Calculated properties

r²SCAN predicts that InPt4Cd3 (I4/mmm, #139) has a volume of 17.1 Å³/atom.

PBEsol predicts that Mg2SrBa2As4 (C2/m, #12) has a volume of 27.6 Å³/atom.

SOGGA11 gives ilmenite-type NaNbO3 (R-3) a volume of 13.8 Å³/atom. Experiment gives it a volume of 12.83 Å³/atom (diffraction).

rMS-RPBEl predicts that RhIrY2 (Fm-3m, #225) has a volume of 20.0 Å³/atom.

LDA gives RbCa2TaO5 (Immm) a volume of 14.0 Å³/atom.

r2SCAN+rVV10 gives Fe2Sr2OS2Br2 (I4/mmm, #139) a volume of 20.1 Å³/atom.

PBEsol gives CrNb5 (Cmmm, #65) (at 5 GPa) a volume of 16.1 Å³/atom.

BLYP predicts that BiSrCs (P4/nmm, #129) has a volume of 54.2 Å³/atom.

GFN1-xTB (tight binding) gives GaN a volume of 13.0 Å³/atom. As measured, GaN (P63mc) has a volume of 11.52 Å³/atom (diffraction).

PET-OMat-S (machine-learned potential) predicts that AcSCl (F-43m, #216) (+1% biaxial strain in the (111) plane) has a volume of 29.5 Å³/atom.

SevenNet-l3i5 (machine-learned potential) predicts that SrMgAgAl2 (Imm2) has a volume of 23.5 Å³/atom.

HSE03+SOC predicts that Ti6WMoC4 (R3m) has a volume of 12.7 Å³/atom.

r2SCAN+D3(BJ) gives AlGaIn2Sb3P (Cm, #8) a volume of 29.2 Å³/atom.

optB88-vdW predicts that CaIr2SiP (I4mm) has a volume of 16.7 Å³/atom.

MS-PBEl gives ZnPt4 (I4/m, #87) a volume of 14.6 Å³/atom.

PBEsol gives Al3Cu4W (P4/mmm, #123) a volume of 12.9 Å³/atom.

r2SCAN+SOC predicts that Ag2RuSc2 (I4/mmm, #139) has a volume of 17.7 Å³/atom.

vdW-DF-C09 predicts that Zn2MgO3 (P3m1, #156) (at 10 GPa) has a volume of 11.2 Å³/atom.

r²SCAN predicts that GaZr6Sb (Pm-3, #200) has a volume of 21.5 Å³/atom.

EAM (force field) predicts that AlAg (P213, #198) has a volume of 17.5 Å³/atom. When AlAg (R-3m) is measured, the volume is 17.18 Å³/atom (diffraction).

mBEEF predicts that rhombohedral Bi (-1.6% biaxial strain in the (11-20) plane) has a volume of 34.0 Å³/atom. In the lab, unstrained Bi (R-3m) shows a volume of 35.38 Å³/atom (diffraction).

LDA gives TaPdCu4 (F-43m) a volume of 12.3 Å³/atom.

PBEsol gives Pt8AgAu (P2/m) a volume of 15.3 Å³/atom.

MS0 predicts that TlLaSTe (R3m, #160) has a volume of 33.7 Å³/atom.